Ca2NI (space group R-3m), -2% uniaxial strain along [11-20]
functional: PBEsol
a-axis length: 3.754 Å
c lattice constant: 21.69 Å
D_calc: 4.215 g cm⁻³
avg. NN distance rNN: 2.644 Å
minimum first-shell coordination distance d_min of Ca: 2.447 Å
maximum first-shell Ca–neighbour separation r_max: 2.496 Å
experiment: unstrained Ca2NI (R-3m): a = 3.809, c = 21.795 Å

SnSSe (space group P3m1, #156)
functional: PBE+D3(BJ)
volume per atom: 22.8 A^3/atom

Hf2S3Se (space group P3m1)
functional: r2SCAN+rVV10
compression modulus: 38 GPa

GeSi11 (space group Cm, #8), biaxial ε∥ = -2.4%, (001) plane
functional: Tersoff (force field)
E_strained − E_unstrained: 13.27 meV/atom
mean in-plane stress σ∥ (positive = tensile): -4.451 GPa

ordered Al0.5Ga0.5N (space group P4/mmm, #123), +1% uniaxial strain parallel to [110]
functional: PBE+D3
volume per atom: 9.1 A^3/atom

Cs2LiVO4 (space group Cmc21)
functional: r2SCAN
maximum atom-resolved spin moment: 0.000 μ_B

cadmium iodide, 2D form
functional: PBEsol
a-axis length: 4.218 Å
avg. NN distance rNN: 2.972 Å
distance between the outermost atomic planes: 3.408 Å
minimum first-shell coordination distance d_min of Cd: 2.972 Å
maximum first-shell Cd–neighbour separation r_max: 2.972 Å

ZrGe2SiO8 (space group P2/m, #10)
functional: PBE
volume per atom: 10.3 A^3/atom

ilmenite CdSnO3 (space group R-3)
functional: PBEsol
a-axis length: 5.493 Å
c lattice constant: 14.99 Å
D_calc: 7.098 g cm⁻³
avg. NN distance rNN: 2.095 Å
minimum first-shell coordination distance d_min of Cd: 2.227 Å
maximum first-shell Cd–neighbour separation r_max: 2.460 Å
experiment: a = 5.454, c = 14.968 Å (ilmenite); CdSnO3 (perovskite type, Pnma): density = 7.615 g/cm³ (X-ray cell volume)

As2Te2S (space group R3m, #160)
functional: PET-OMat-S (machine-learned potential)
remark: doubtful: it includes the strain energy of another functional's geometry
formation enthalpy: 0.04 eV atom⁻¹

Pt5IrGe2Si (space group Pm, #6)
functional: MACE-MPA-0 (machine-learned potential)
volume per atom: 15.4 A^3/atom

ordered Zr0.8Ti0.2N (space group R-3m, #166), biaxial ε∥ = -0.5%, (0001) plane
functional: PET-OMat-S (machine-learned potential)
volume per atom: 11.6 A^3/atom

beta-sodium bisulfate
functional: PBE
remark: doubtful
harmonic mean of the directional hole effective masses: 8.248 m₀

NaTiAs (space group P4/nmm, #129)
functional: r2SCAN
lowest q = 0 optical phonon frequency ν_opt (minus sign if imaginary): 123.7 1/cm

chromium germanium telluride (space group R-3, #148)
functional: TASK
net magnetization: 0.60 Bohr magnetons per atom
experiment: saturation moment per atom = 0.6 μB (layered van der Waals honeycomb, single crystal, 2 K, isothermal magnetization)

Hf3S4Se2, sheet, -1.5% biaxial strain in its plane
functional: r2SCAN
harmonic mean of the directional hole effective masses: 0.229 m₀
E_strained − E_unstrained: 6.082 meV/atom
average in-plane stress (tensile positive): -1.623 N/m

ZrCuSiAs-type LaMnAsO (space group P4/nmm, #129), P = 4 GPa
functional: SCAN
harmonic mean of the directional hole effective masses: 0.394 m₀
maximum atom-resolved spin moment: 3.901 μ_B
experiment: LaMnAsO (tetragonal, P4/nmm) at ambient pressure: ordered moment = 3.34 μB (powder, for Mn, 2 K, neutron diffraction)

B1 lead selenide
functional: LDA
polycrystalline longitudinal sound velocity: 3.370 km/s
transverse elastic wave velocity in the polycrystal: 1.897 km/s
Debye temperature ΘD from the average sound velocity: 209.3 K
experiment: longitudinal speed of sound = 3220 m/s (NaCl type), transverse speed of sound = 1760 m/s (NaCl type), Debye temperature = 138 K (200 K, calorimetric)

Ge3Si2C (space group P3m1, #156), biaxial ε∥ = -1%, (11-20) plane
functional: PBEsol
calculated bandgap energy: 0.00 eV

HfSnS4 (space group P-3m1, #164)
functional: r2SCAN+D3(BJ)
CBM effective mass: 0.47 m₀

Ge2C (space group P3m1, #156)
functional: LDA
volume per atom: 14.3 A^3/atom

neodymium oxychloride (space group Cmme, #67), ε = +2% along [100], all other strain components zero
functional: PBE
net magnetization: 0.00 Bohr magnetons per atom

L12 LuAl3 (space group Pm-3m), -1% biaxial strain in the (001) plane
functional: PBE
remark: without LO-TO splitting
top zone-centre optical mode: 279 1/cm

Pb3ZrO5 (space group I4/mcm, #140), P = 6 GPa
functional: PBEsol
calculated bandgap energy: 1.28 eV

iron thiogallate, 2D form, in-plane εxx = εyy = +2.25%
functional: PBE
N(E) within ~0.2 eV of EF: 0.469 states/eV per atom
spin polarization P close to the Fermi level: -83.49 %
maximum atom-resolved spin moment: 3.424 μ_B

ordered In0.75Al0.25N (space group Pm, #6), biaxial ε∥ = +1.5%, (100) plane
functional: r2SCAN
a-axis length: 5.497 Å
b: 3.471 Å
c lattice constant: 6.061 Å
D_calc: 6.138 g cm⁻³
avg. NN distance rNN: 2.034 Å
minimum first-shell coordination distance d_min of N: 1.886 Å

hP12-WB2 (space group P63/mmc), at 8 GPa
functional: PBEsol
N(E) within ~0.4 eV of EF: 0.258 states/eV per atom

ordered InAs0.625Sb0.375 (space group Pmm2, #25), Pmm2-type order, 54% pairs of dissimilar atoms
functional: PET-OMat-S (machine-learned potential)
compression modulus: 43 GPa

TiNiAl2 (space group Pmc21), +3% biaxial strain in the (100) plane
functional: PET-MAD-S 1.6 (machine-learned potential)
volume per atom: 14.7 A^3/atom

BaSrHfTiO6 (space group P4/mmm)
functional: r2SCAN
remark: doubtful: it includes the strain energy of another functional's geometry
ΔE relative to the P42/mmc configuration: -6.133 meV/atom

lanthanum ferrite (space group Pm-3m, #221)
functional: PBE
volume per atom: 11.6 A^3/atom
experiment: LaFeO3 (Pnma): volume = 12.11 Å³/atom (diffraction)

Ti3TaCo12 (space group R-3m), +2.4% biaxial strain in the (0001) plane
functional: EAM (force field)
volume per atom: 13.0 A^3/atom